HSE run on V3Ru (space group Fm-3m) finished: electronic density of states near the Fermi level (within about 0.2 eV) = 0.448 states/eV per atom, Fermi-surface average of vF = 6.105 10⁵ m/s
r²SCAN run on magnesium zirconium titanium oxide Mg2Zr3TiO10 (space group Cm) finished: maximum phonon frequency at Γ (simulation cell) = 742.4 cm⁻¹, alloy formation enthalpy from the Cmcm parent compounds MgTi2O5 and MgZr2O5 = 13.91 meV per atom
SevenNet-0 (machine-learned potential) run on Cl5CuFLiSr (space group P1) finished: transverse sound velocity vt of the polycrystalline aggregate = 1.563 km s⁻¹, Debye characteristic temperature from elastic data = 186.2 K
r2SCAN+rVV10 run on yttrium molybdenum silicide YMoSi (space group P4/nmm) finished: electronic density of states near the Fermi level (within about 0.2 eV) = 0.549 states/eV per atom, near-EF spin polarization = -39.75 %, largest atomic spin magnetic moment = 0.178 Bohr magnetons
rev-vdW-DF2 run on Cs3Rb2AuSb2 (space group R-3m) finished: ΔEf = -0.5 eV/atom
LDA run on NbCo4Al (space group F-43m), -1.5% uniaxial strain along [001] finished: electronic density of states near the Fermi level (within about 0.2 eV) = 1.164 states/eV per atom, energy relative to the unstrained structure = 1.940 meV per atom, σ (uniaxial, tension positive) = -3.501 GPa
GGA-PBEsol run on ordered PbGe1.5Si1.5 (space group Pm) finished: ΔEf = 0.2 eV/atom
GGA-PBEsol run on WMoIrCo (space group Pmmm), +2.4% biaxial strain in the (001) plane, other dimensions held finished: electronic density of states near the Fermi level (within about 0.2 eV) = 0.572 states/eV per atom, Fermi-surface average of vF = 5.589 10⁵ m/s, energy relative to the unstrained structure = 33.94 meV per atom, average in-plane stress (tensile positive) = 15.64 GPa
HSE06+D3(BJ) run on 2H-tungsten diselenide (space group P63/mmc), ε_biax = +0.75% in the (0001) plane finished: calculated minimum vertical band gap = 1.834 eV [measured: unstrained WSe2 (P63/mmc): smallest direct gap 1.69 eV (0 K, reflectance of the A exciton)]
PET-OMAD-S (machine-learned potential) run on bcc molybdenum, ε_biax = +1.6% in the (110) plane finished: energy relative to the unstrained structure = 8.698 meV per atom, average in-plane stress (tensile positive) = 5.500 GPa
LDA run on Mg-Y-Pd-Rh compound MgYPdRh (space group F-43m) finished: ΔEf = -0.7 eV/atom
PBEsol+DMFT run on Ni2SnSb (space group P-6m2), -1.2% biaxial strain in the (0001) plane finished: maximum dynamically screened moment of a d shell in the paramagnetic state = 0.047 Bohr magnetons, largest equal-time local magnetic moment of any d shell = 0.957 Bohr magnetons, ratio of the quasiparticle effective mass to the band mass = 1.222